Crystal & Space group & System & Functional & Remark & Result & expt. \\
\hline
delta-HfN & - & - & PBEsol & - & cell volume per atom 11.4 Å^3/atom & volume 11.53 Å³/atom (diffraction) \\
CrBr₂ & No. 12 & atomically thin sheet, 1 layer & r2SCAN+rVV10 & not the ground state & magnetic moment per atom 1.33 μB per atom & - \\
Mg3H2Cl4 & - & (100) film, about 7 Å thick (on the ordered crystal's own axes), with F for the outermost Cl & HSE06@PBE & - & ionization potential 7.58 eV & - \\
Bi₂Sb₂S₃Te₃ & No. 8 & atomically thin sheet, 1 layer & LDA & - & ionization potential 5.69 eV & - \\
WTi₃C₄ & No. 166 & Zr_Ti (site 2 of 2), 1 in 12 & LDA & - & density of states within about 0.4 eV of the Fermi energy 0.288 states/eV per atom & - \\
In2AlGaS6 & R3 & Cd substituting for In (site 1 of 2), 1 in 6 & PBEsol & doubtful: the moment doesn't fit the electron count, so bands are partly filled on this k-mesh & total magnetization of the cell 0.740 μB; largest atomic spin magnetic moment 0.050 μB & - \\
IrInBi & F-43m & Sb substituting for Bi, 1 in 8 & SevenNet-l3i5 (machine-learned potential) & - & substitutional energy -0.47 eV & - \\
HfSn₃Zr₄S₁₆ & No. 12 & - & LDA & doubtful: it includes the strain energy of another functional's geometry & HfZrS₄–SnZrS₄ mixing energy (P2/m endmembers as reference) 8.109 meV/atom & - \\
LaScO₃ & No. 167 & - & PW91 & - & hole effective mass (harmonic mean over directions) 0.830 m0 & - \\
ScAgS₂(112̄0) surface & No. 160 & 7.4 Å film & PBEsol & - & E_surf 0.58 J/m² & - \\
OsSe2 & Pa-3 & neutral Os-on-Se antisite, 24-atom cell, Os-rich & r2SCAN & - & E_f 3.25 eV & - \\
Mg₂ZnO₃(010) surface & No. 71 & 8.5 Å film & HSE06@PBE & - & ionization potential 6.38 eV & - \\
2H-WSe₂ & - & under +1% of biaxial strain in the (0001) plane & HSEsol & - & calculated largest gap near E_F 1.344 eV; calculated electronic gap between occupied and empty levels 1.344 eV & WSe2 (P63/mmc): band gap 1.2 eV (n-type) \\
Fe2Ni3Al5 & C2/m & (010) surface, 7.9 Å film & PBE & doubtful & density of states within about 0.2 eV of the Fermi energy 0.798 states/eV per atom & - \\
TiTaAlC & P-3m1 & - & PBE & - & formation enthalpy -0.67 eV atom⁻¹ & - \\
HfNb2CN2 & P-3m1 & - & MACE-MPA-0 (machine-learned potential) & - & bulk modulus K 268 GPa & - \\